DFT results

## La3MnN5 [I4/mcm]
DFT-r2SCAN results
volume: 15 Å³/atom

## LuYCl6 [P21/c]
r2SCAN+rVV10 results
volume: 28 Å³/atom

## Ca3Pa2Si10 [R-3m]
DFT-r2SCAN results
volume: 22 Å³/atom

## Sr2MnInO5 [Ima2]
DFT-r2SCAN results
volume: 14 Å³/atom

## ScOsC2 [Cmcm]
DFT-r2SCAN results
volume: 12 Å³/atom

## Ti2TaCo6Ge3 [P-3m1]
DFT-r2SCAN results
volume: 13 Å³/atom

## Na3Ni11Co3O28 [P1], treated as non-magnetic
r2SCAN+rVV10 results
volume: 11 Å³/atom

## GdRu2SiC [Cmcm]
DFT-PBE results
volume: 15 Å³/atom
observed: volume 15.17 Å³/atom (293 K, diffraction)

## BaLaAuSn [F-43m]
DFT-PBE results
volume: 32 Å³/atom

## RbTaCl6 [F-43m]
r2SCAN+rVV10 results
volume: 30 Å³/atom

## POIBr2 [P-1]
rev-vdW-DF2 results
volume: 31 Å³/atom

## Gd6PdAl3 [Immm]
DFT-r2SCAN results
volume: 27 Å³/atom

## NbNI [P4/nmm]
r2SCAN+D4 results
volume: 20 Å³/atom

## PdCl3 [C2/c]
r2SCAN+rVV10 results
volume: 22 Å³/atom

## Na2Mn5Cl12 [Pm]
r2SCAN+U+rVV10 results
volume: 25 Å³/atom

## IrF4 [Fdd2]
DFT-PBE results
volume: 14 Å³/atom

## BaW2O7 [R-3m]
DFT-HSE06 results
volume: 31 Å³/atom

## zirconium carbosulfide MAX phase
DFT-r2SCAN results
volume: 16 Å³/atom
observed: volume 15.12 Å³/atom (diffraction)

## CaCu5-type SrCu5 [P6/mmm]
DFT-r2SCAN results
volume: 16 Å³/atom
observed: volume 16.21 Å³/atom (diffraction)

## CaB2S4 [I-4]
DFT-r2SCAN results
volume: 18 Å³/atom

## KV(BO3)2 [R-3]
r2SCAN+rVV10 results
volume: 11 Å³/atom

## Mn3Re2Cl14 [C2]
r2SCAN+rVV10 results
volume: 23 Å³/atom

## Ac2NCl3 [Ibam]
r2SCAN+rVV10 results
volume: 26 Å³/atom

## TlI3 [Pnma]
r2SCAN+rVV10 results
volume: 39 Å³/atom

## EuIrGaSn [Cmc21]
DFT (LDA) results
volume: 20 Å³/atom

## Ti5As6 [Cmc21]
DFT-r2SCAN results
volume: 18 Å³/atom

## PdAu3Bi2 [R-3m]
DFT-PBE results
volume: 22 Å³/atom

## Pb2MgF6 [I4/mmm]
DFT-r2SCAN results
volume: 13 Å³/atom

## LuSBr [Pmmn]
r2SCANh results
volume: 30 Å³/atom

## MgTa2B6 [P6/mmm]
DFT-PBE results
volume: 9 Å³/atom

## BaAg2CdSb2 [R-3m]
r2SCAN+rVV10 results
volume: 28 Å³/atom

## SrAl4 [I4/mmm]
DFT-r2SCAN results
volume: 22 Å³/atom